DFT results

With MS-B86bl, we obtain for Nb$_2$WAl [P4/mmm] a calculated band gap of 0.0 eV.
Calculations on β-RbCuC$_2$ with SOGGA11-X yield a calculated band gap of 4.9 eV.
With HSE06, we obtain for CsBiTe$_2$ [R3m] a calculated band gap of 1.5 eV.
Calculations on CsAuTe [Cmcm] with DD-RSH-CAM yield a calculated band gap of 3.0 eV.
With vdW-DF2, we obtain for Zn2C3 [C2/m] (remark: doubtful: the gap is so narrow that the bands may be crossed or inverted) a calculated band gap of 0.1 eV.
With r2SCAN, we obtain for BaPt$_2$BiSb [P2$_1$/m] a calculated band gap of 0.0 eV.
With HSE06, we obtain for Pd$_4$AgAuSn$_2$ [P4/mmm] (superlattice, 1/1 stacking) a calculated band gap of 0.0 eV.
With PBEsol, we obtain for La$_2$Au$_8$InAg [P$\bar{4}$m2] (superlattice, 2/2 stacking) a calculated band gap of 0.0 eV.
With HSE06, we obtain for CoPt$_2$NiAl$_4$ [Pmmm] a calculated band gap of 0.0 eV.
Calculations on ordered Fe$_3$Si$_{0.5}$Ge$_{0.5}$ [P$\bar{4}$m2] (superlattice, 2/2 stacking) with LDA yield a calculated band gap of 0.0 eV.
Calculations on MgMnW₂O₈ [P2] (1 + 1 superlattice) with PBEsol (remark: not the ground state) yield a calculated band gap of 0.9 eV.
With HSEsol, we obtain for MoP [P6$_3$/mmc] a calculated band gap of 0.0 eV. In experiments on MoP (P-6m2), the band gap is 0 eV (a metal, no gap).
With r2SCAN, we obtain for BaSrCaSnO [Pmmm] (superlattice, 3/3 stacking) a calculated band gap of 0.0 eV.
Calculations on Ca$_4$Pt$_4$AlCd [Pmmn] (superlattice, 2/2 stacking) with PBEsol yield a calculated band gap of 0.0 eV.
With PBEsol, we obtain for TaNbMo$_2$C$_2$ [P3m1] a calculated band gap of 0.0 eV.
With HSE06, we obtain for Li2TaNbO4 [P-3m1] (2 + 2 superlattice) a calculated band gap of 2.3 eV.